At the PBE+D3(BJ) level, a free-standing 2D crystal of Mo2V2Se3Te5 (Pm, no. 6) (1L) (remark: doubtful) shows a work function of 4.68 eV.
At the DFT-r2SCAN level, Ga incorporated on the Si sublattice (GaSi) in Y2AlSi2 (C2/m, no. 12) (1 in every 14 substituted) shows a lattice constant a of 7.012 Å, a lattice constant b of 8.780 Å, a lattice constant c of 4.088 Å, a mean distance from the doped site to its 3 nearest neighbours of 2.558 Å and a change in volume per atom of 0.420 %.
According to MACE-MPA-0 (machine-learned potential), LaAgCoGe2 (I-4m2, no. 119) has a volume of 19.3 Å³ per atom.
According to HSE06@PBE, a free-standing 2D crystal of SnPtS2Se2 (Pm, no. 6) (1L) has a calculated band gap of 1.58 eV.
According to DFT-r2SCAN, Cs2SiF6 (Fm-3m, no. 225) has a lattice constant a of 8.866 Å, a density of 3.888 g/cm³, a mean distance to the nearest neighbour of 2.031 Å and a mean distance from F to its nearest neighbour of 1.704 Å. In experiments on it, a = 8.895 Å (powder, Debye-Scherrer X-ray diffraction).
According to DFT-r2SCAN, FeRu3 (Pm-3m) (remark: doubtful) has a net moment of 0.24 μB per atom.
According to DFT-HSE06, a free-standing 2D crystal of GeBi2Te4 (R-3m, no. 166) (1L) has a calculated band gap of 1.39 eV. In experiments on bulk GeBi2Te4 (R-3m), the band gap is 0.2 eV (0 K).
According to revPBE+D3(BJ), GaAlP2 (Pmc21, no. 26) (remark: doubtful: it includes the strain energy of another functional's geometry) has an energy of formation of -0.47 eV per atom.
According to DFT-PBEsol, Al7PAs6 (Cm, no. 8) has a calculated widest gap near the Fermi level of 1.322 eV and a calculated gap between filled and empty levels of 1.322 eV.
At the DFT-r2SCAN level, a neutral Ti-on-W antisite in W2TiVO8 (Immm) (36-atom cell) (remark: not the ground state) shows a density of states within about 0.4 eV of the Fermi level of 0.289 states/eV per atom, a spin polarisation near the Fermi level of 58.33 %, a net spin moment of the cell of 8.931 μB and a largest spin moment on one atom of 1.675 μB.
At the SevenNet-0 (machine-learned potential) level, VFeB2 (Amm2) (remark: doubtful: it relaxed to a cell whose proportions differ from the given one's by over 8%; without LO-TO splitting) shows a top optical phonon of 672 cm⁻¹.
According to DFT-PBEsol, alpha-cristobalite GeO2 (P41212, no. 92) (remark: doubtful: it includes the strain energy of another functional's geometry) has an energy of formation of -1.69 eV per atom. Experiment gives GeO2 (phase not stated) a formation enthalpy of -580 kJ/mol (298 K).
At the DFT-r2SCAN level, Ag substituting for Cd (next to 4 Se) in Cd3Se2Te (P63mc) (1 in 18) shows a lattice constant a of 4.414 Å, a lattice constant c of 21.88 Å, a mean distance from the doped site to its 4 nearest neighbours of 2.659 Å and a change in volume per atom of -0.668 %.
At the DFT-PBEsol level, CsRbK2Nb4O12 (I4/mmm) (remark: doubtful) shows a hole mass (harmonic mean over directions) of 1.445 m_e.
At the PET-OMat-S (machine-learned potential) level, the (110) facet of FeNiB (Fmmm, no. 69) (7.1 Å thick film) shows a surface energy of 2.35 J/m².
According to DFT-r2SCAN, Ru incorporated on the Ta sublattice (RuTa) (6-fold site) in MgTiTa2O8 (P2, no. 3) (1 in every 4 substituted) (remark: doubtful) has a calculated widest gap near the Fermi level of 1.153 eV.
At the vdW-DF-cx level, the (101) surface of Ni2B (I4/mcm) (6.4 Å film) shows a density of states within about 0.2 eV of the Fermi level of 0.655 states/eV per atom.
At the DFT-r2SCAN level, WCoAl (P3112) shows a density of states within about 0.2 eV of the Fermi level of 0.644 states/eV per atom.
According to EAM (force field), TiMoCo (Ima2, no. 46) has a volume of 14.8 Å³ per atom.
According to DFT-r2SCAN, a free-standing 2D crystal of CdZnCl4 has a calculated band gap of 4.70 eV.
At the DFT-PBEsol level, IrAl3 (R-3m, no. 166) (remark: doubtful) shows a mean Fermi velocity of 6.329 10⁵ m/s.
At the rev-vdW-DF2 level, a sheet of Mo2ReS3Se3 (Cm) (1 layer) shows a density of states within about 0.2 eV of the Fermi level of 0.726 states/eV per atom.
At the PET-OMat-S (machine-learned potential) level, a neutral O vacancy (VO) (site 3 of 5) in SiO2 (C2, no. 5) (silicon-rich, 24 atoms/cell) shows a defect formation energy of 1.35 eV.
According to GFN1-xTB (tight binding), a neutral Se antisite on the S site (SeS) (site 4 of 5) in WMo3S5Se3 (Cm, no. 8) (supercell of 24 atoms) (remark: doubtful: it relaxed to a cell whose proportions differ from the given one's by over 8%) has a calculated widest gap near the Fermi level of 1.147 eV and a calculated gap between filled and empty levels of 1.147 eV.
At the DFT-PBEsol level, the (110) facet of B2 MgAu (Pm-3m, no. 221) (11.5 Å thick film) (remark: doubtful) shows a density of states within about 0.2 eV of the Fermi level of 0.274 states/eV per atom.
At the DFT-PBE level, the (110) facet of rock-salt TaC (Fm-3m, no. 225) (11.0 Å thick film) shows a density of states within about 0.2 eV of the Fermi level of 0.368 states/eV per atom.
According to DFT-PBEsol, YRh2Si2 (I4/mmm, no. 139) has a density of states within about 0.2 eV of the Fermi level of 0.425 states/eV per atom.
According to DFT (LDA), Ta6CN2 (P312, no. 149) has a density of states within about 0.4 eV of the Fermi level of 0.319 states/eV per atom.
According to BLYP, Mo8MnCoPt2Ni4 (I4/mmm, no. 139) has a density of states within about 0.4 eV of the Fermi level of 0.816 states/eV per atom, a spin polarisation near the Fermi level of 4.24 % and a largest spin moment on one atom of 0.964 μB.
According to WC, C2Si (P3m1, no. 156) has a calculated smallest direct gap of 3.135 eV.
According to DFT (LDA), Rh2SiGe (Pmc21, no. 26) has a density of states within about 0.2 eV of the Fermi level of 0.350 states/eV per atom.
At the WC level, Fe4C (Pm-3m, no. 221) shows a density of states within about 0.4 eV of the Fermi level of 0.964 states/eV per atom, a spin polarisation near the Fermi level of -35.68 % and a largest spin moment on one atom of 2.613 μB.